First-principles data

According to MACE-MPA-0 (machine-learned potential), alpha-HFeO₂ has a volume per atom of 9 Å³/atom. When it is measured, the volume is 8.63 Å³/atom (273 K, diffraction).
According to GGA-PBE, orthorhombic MnFe₂Pt₂Pd₇ [Pmm2] has a magnetic moment of 1.1 μB per atom.
According to PET-OMAD-S+D3(BJ) (machine-learned potential), trigonal Ga₆PAs₅ [P3m1] has a lowest optical phonon frequency at Γ (imaginary shown as negative) of 36.14 cm⁻¹.
At the GGA-PBE level, trigonal HfTiVN₃ [P3m1] (remark: doubtful) shows a formation enthalpy of -1.5 eV/atom.
According to GGA-PBEsol, a sheet of HfZrP2Cl2 (remark: doubtful) has a harmonic mean of the directional hole effective masses of 1.100 m_0.
At the r²SCAN level, a nanosheet of Sb₂SeTe₂ shows an ionization energy of 5.1 eV.
At the GGA-PBE level, WGeSi [Cmmm] (-2.4% biaxial strain in the (001) plane) shows an electronic DOS in a window of about ±0.2 eV centered on the Fermi energy of 0.146 states/eV per atom, a strain energy of 28.19 meV atom⁻¹ and a mean biaxial stress (tension positive) of -13.58 GPa.
At the LDA+SOC level, a nanosheet of zirconium diselenide (at the lattice parameters of SnSe₂) shows a calculated band gap of 0.4 eV.
At the PBE+D3(BJ) level, hexagonal MoCrS₄ [P-6m2] (biaxial ε_∥ = -1.2%, (0001) plane) shows a calculated band gap of 0.4 eV.
At the PBE+D3(BJ) level, AlInN2 [P3m1] shows a crystallographic density D_x of 6.590 g/cm³, an average nearest-neighbor distance ⟨d_NN⟩ of 2.161 Å, a unit-cell parameter a of 3.048 Å, a lattice constant c of 15.96 Å and an average of the 3 shortest interatomic distances from the In site of 2.295 Å.
At the PET-OMat-S (machine-learned potential) level, triclinic PbSi₆C [P1] shows a formation enthalpy of 0.3 eV/atom.
At the LDA level, InGaNAs [P3m1] shows an electronic DOS in a window of about ±0.2 eV centered on the Fermi energy of 0.104 states/eV per atom, a shear modulus (VRH average) of 40.46 GPa, an E_VRH of 106.4 GPa, an elastic stiffness coefficient c11 of 157.1 GPa, an elastic stiffness coefficient c12 of 73.18 GPa and an elastic stiffness coefficient c13 of 52.86 GPa.